Computed values

Compound; Symmetry; lab value; Theory; Remark; Highest optical phonon frequency at Γ [cm⁻¹]
SrNb5O8; P4/m; -; DFT (r2SCAN); without LO-TO splitting; 600
Lu(OH)2Cl; #11; -; r2SCAN+rVV10; without LO-TO splitting; 3688
rock-salt yttrium antimonide; #225; -; r2SCAN+rVV10; without LO-TO splitting; 164
HfGe; #225; -; DFT (r2SCAN); without LO-TO splitting; 222
calcium carbide; #139; highest zone-centre phonon 1864 cm⁻¹ (powder, Raman at room temperature); DFT (r2SCAN); without LO-TO splitting; 1910
AcSI; #166; -; r2SCAN+rVV10; without LO-TO splitting; 247
potassium pyrosulfate; #15; -; DFT (r2SCAN); without LO-TO splitting; 1290
wadeite-type Rb2TiSi3O9; -; -; DFT (r2SCAN); without LO-TO splitting; 1168
potassium trimolybdate; #15; -; DFT (r2SCAN); without LO-TO splitting; 987
LuAP; #74; -; DFT (r2SCAN); without LO-TO splitting; 776
Sr2CaWO6; #14; highest zone-centre phonon 818 cm⁻¹ (powder, Raman); DFT (r2SCAN); without LO-TO splitting; 817
MnGaSe3; #36; -; r2SCAN+rVV10; without LO-TO splitting; 276
Zr8C5N3; #166; -; DFT (r2SCAN); without LO-TO splitting; 658
BaSrCr2O8; #148; -; DFT (r2SCAN); without LO-TO splitting; 959
sphene (calcium titanium silicate); #15; -; DFT (r2SCAN); without LO-TO splitting; 989
α-iodic acid; -; -; r2SCAN+rVV10; without LO-TO splitting; 3150